{"compound": "niobium vanadium carbide Nb2VC", "space_group": "P6_3/mmc, #194", "method": "optB86b-vdW", "net magnetization [Bohr magnetons per atom]": 0.42}
{"compound": "Rb2SrF2I2", "space_group": "I4/mmm", "method": "r2SCAN", "wavenumber of the lowest-lying optical phonon at the Brillouin zone centre (negative if imaginary) [cm⁻¹]": 30.38}
{"compound": "potassium tetratitanate", "space_group": "C2/m, #12", "system": "pressurized to 12 GPa", "method": "DD-r²SCANH", "computed energy band gap [eV]": 5.91, "experimental value": "K2Ti4O9 (C2/m) at ambient pressure: band gap 3.54 eV (optical absorption edge)"}
{"compound": "C10H10O2S2", "space_group": "C2/c", "system": "-0.75% biaxial strain in the (010) plane", "method": "r²SCAN+D3(BJ)", "E_strained − E_unstrained [meV per atom]": 0.126, "mean in-plane stress σ_∥ (positive = tensile) [GPa]": -0.270}